* CaSiO3 (R-3c): GGA-PBEsol (remark: without LO-TO splitting) highest phonon wavenumber at q = 0 (without LO–TO splitting) 1066 cm-1
* 2H-SiC (No. 186): GGA-PBEsol (remark: without LO-TO splitting) highest phonon wavenumber at q = 0 (without LO–TO splitting) 827 cm-1 [observed: SiC (3-layer polytype, F-43m): highest zone-centre phonon = 795 cm⁻¹ (Raman)]
* trigonal ZrNbC2 (zirconium niobium carbide) (No. 164): r²SCAN (remark: without LO-TO splitting) highest phonon wavenumber at q = 0 (without LO–TO splitting) 627 cm-1
* tetragonal BeZn2Se3 (beryllium zinc selenide) (No. 119): PET-OMAD-S (machine-learned potential) (remark: without LO-TO splitting) highest phonon wavenumber at q = 0 (without LO–TO splitting) 505 cm-1 [observed: BeZn2Se3 (alloy, F-43m): highest zone-centre phonon = 466 cm⁻¹ (Raman backscattering)]
* tetragonal intermetallic Ta3Ru2W (No. 123): r²SCAN (remark: without LO-TO splitting) highest phonon wavenumber at q = 0 (without LO–TO splitting) 206 cm-1
* trigonal HfAlCN (No. 156): GGA-PBEsol (remark: without LO-TO splitting) highest phonon wavenumber at q = 0 (without LO–TO splitting) 660 cm-1
* cubic Ta3HfC4 (tantalum hafnium carbide) (No. 221): PET-MAD-S 1.6 (machine-learned potential) (remark: without LO-TO splitting) highest phonon wavenumber at q = 0 (without LO–TO splitting) 623 cm-1
* cubic Laves phase LaAl2 (No. 227): PET-OMAD-S (machine-learned potential) (remark: without LO-TO splitting) highest phonon wavenumber at q = 0 (without LO–TO splitting) 306 cm-1
* rock salt LiI, +1% uniaxial strain along [001]: GGA-PBEsol (remark: without LO-TO splitting) highest phonon wavenumber at q = 0 (without LO–TO splitting) 169 cm-1 [observed: LiI (Fm-3m): highest zone-centre phonon = 144 cm⁻¹ (film, far-infrared transmission)]
* rock salt CsF (No. 225), at 3 GPa: GGA-PBEsol (remark: without LO-TO splitting) highest phonon wavenumber at q = 0 (without LO–TO splitting) 153 cm-1 [observed: CsF (Fm-3m): highest zone-centre phonon = 127 cm⁻¹ (film, far-infrared transmission)]
* α-MoB2 (No. 191), at 15 GPa: PET-OMAD-S (machine-learned potential) (remark: without LO-TO splitting) highest phonon wavenumber at q = 0 (without LO–TO splitting) 914 cm-1
* tetragonal intermetallic TaWAl4 (No. 123): r²SCAN (remark: without LO-TO splitting) highest phonon wavenumber at q = 0 (without LO–TO splitting) 357 cm-1
* trigonal WAlN2 (tungsten aluminum nitride) (No. 156): GGA-PBEsol (remark: without LO-TO splitting) highest phonon wavenumber at q = 0 (without LO–TO splitting) 765 cm-1
* tetragonal In3NAs2 (No. 119): PET-OMAD-S (machine-learned potential) (remark: without LO-TO splitting) highest phonon wavenumber at q = 0 (without LO–TO splitting) 383 cm-1
* fluorite-type NbH2 (Fm-3m): GGA-PBEsol (remark: without LO-TO splitting) highest phonon wavenumber at q = 0 (without LO–TO splitting) 1299 cm-1
* C40 CrSi2: GGA-PBEsol (remark: without LO-TO splitting) highest phonon wavenumber at q = 0 (without LO–TO splitting) 483 cm-1 [observed: highest zone-centre phonon = 456 cm⁻¹ (single crystal, 295 K, circularly polarised Raman)]